Calculated properties

* trigonal Sn<sub>6</sub>C<sub>5</sub>Ge (P31m, trigonal): DFT-LDA volume 17.5 Å³/atom
* IrNi3Si4 (Pm): DFT (PBEsol) volume 12.5 Å³/atom
* rhombohedral ZnHfO<sub>3</sub> (R32, rhombohedral), +0.75% uniaxial strain along [0001]: SevenNet-l3i5 (machine-learned potential) volume 12.0 Å³/atom
* CuPt-ordered InP<sub>0.5</sub>As<sub>0.5</sub>, +1% biaxial strain in the (0001) plane: PET-OMat-S (machine-learned potential) volume 28.5 Å³/atom
* trigonal PtCo<sub>2</sub>Fe<sub>3</sub> (P-3m1, trigonal): EAM (force field) volume 11.5 Å³/atom
* rhombohedral ordered In<sub>0.5</sub>Al<sub>0.5</sub>Te (R-3m, rhombohedral): PET-OMAD-S (machine-learned potential) volume 26.9 Å³/atom
* zinc-blende manganese monoarsenide: optB88-vdW volume 22.0 Å³/atom [observed: MnAs (Pnma): volume = 16.73 Å³/atom (diffraction)]
* trigonal Ga<sub>5</sub>InAs<sub>6</sub> (P3m1, trigonal): MACE-MPA-0+D3(BJ) (machine-learned potential) volume 23.9 Å³/atom
* monoclinic Ni<sub>2</sub>CoFe<sub>5</sub>B<sub>8</sub> (Pm, monoclinic): DFT (PBEsol) volume 7.7 Å³/atom
* hexagonal ordered W<sub>0.5</sub>Mo<sub>0.5</sub>S<sub>2</sub> (P-6m2, hexagonal): DFT-LDA volume 17.0 Å³/atom
* monoclinic MoW<sub>2</sub>Nb (Pm, monoclinic), -0.75% uniaxial strain along [100]: DFT (PBE) volume 16.4 Å³/atom
* IrCo2 (Immm), +3% biaxial strain in the (010) plane: PET-OMat-S (machine-learned potential) volume 12.3 Å³/atom
* orthorhombic SnGaLu (Imma, orthorhombic): PET-OMAD-S (machine-learned potential) volume 22.1 Å³/atom
* Ca2PbHf3O9 (P4/mmm), at 4 GPa: DFT (PBE) volume 13.6 Å³/atom
* orthorhombic Pb<sub>2</sub>Cs<sub>2</sub>Cl<sub>3</sub>Br<sub>3</sub> (Pmm2, orthorhombic): SevenNet-l3i5 (machine-learned potential) volume 40.7 Å³/atom
* rhombohedral cesium triiodogermanate (R3m, rhombohedral): DFT (PBE) volume 45.2 Å³/atom [observed: volume = 42.79 Å³/atom (293 K, diffraction)]
* tetragonal plumbous oxide, -0.5% biaxial strain in the (001) plane: PBE+D3(BJ) volume 20.1 Å³/atom [observed: unstrained PbO (P4/nmm): volume = 19.63 Å³/atom (78 K, diffraction)]
* Ga2BAsSb2 (Imm2): r2SCAN meta-GGA volume 23.1 Å³/atom
* rhombohedral diboron trioxide (R-3c, rhombohedral), +2% biaxial strain in the (0001) plane: rev-vdW-DF2 volume 10.4 Å³/atom [observed: unstrained B2O3 (P3121): volume = 9.05 Å³/atom (diffraction)]
* trigonal InGa<sub>2</sub>N<sub>3</sub> (P-3m1, trigonal): DFT (PBEsol) volume 10.4 Å³/atom
* zinc-blende AlAs (F-43m): DFT (PBEsol) (remark: doubtful) volume 22.8 Å³/atom [observed: volume = 22.67 Å³/atom (diffraction)]
* trigonal ordered Hg<sub>0.5</sub>Zn<sub>0.5</sub>Se (P3m1, trigonal): Stillinger-Weber (force field) volume 25.3 Å³/atom
* tetragonal ordered In<sub>0.5</sub>Al<sub>0.5</sub>Bi (P-4m2, tetragonal), +2.4% biaxial strain in the (001) plane: DFT-LDA volume 34.8 Å³/atom
* tetragonal ZrSnBa<sub>2</sub>O<sub>6</sub> (P4/mmm, tetragonal): DFT (PBE) volume 14.9 Å³/atom
* CdAl2Se4 (Fd-3m): DFT (PBE) volume 23.6 Å³/atom [observed: CdAl2Se4 (I-4): volume = 25.20 Å³/atom (diffraction)]
* B1 potassium bromide: PET-OMat-S+D3(BJ) (machine-learned potential) volume 35.4 Å³/atom [observed: volume = 35.69 Å³/atom (diffraction)]
* CdZnO2 (R3m), -1.5% biaxial strain in the (10-10) plane: r2SCAN meta-GGA volume 13.7 Å³/atom
* cubic Mn<sub>2</sub>ZnTe<sub>4</sub> (Fd-3m, cubic), -1.5% biaxial strain in the (111) plane: CHGNet 0.3.0 (machine-learned potential) volume 27.6 Å³/atom
* cubic Sn<sub>3</sub>PbO<sub>4</sub>H<sub>6</sub> (Fm-3m, cubic), at 12 GPa: DFT (PBEsol) volume 9.9 Å³/atom
* tetragonal Zr<sub>2</sub>N<sub>2</sub>O (I4/mmm, tetragonal): DFT (PBEsol) volume 17.6 Å³/atom
* AuB3P3 (Pm): DFT-LDA volume 16.0 Å³/atom
* ScGaAl2O6 (R3): DFT-LDA volume 9.3 Å³/atom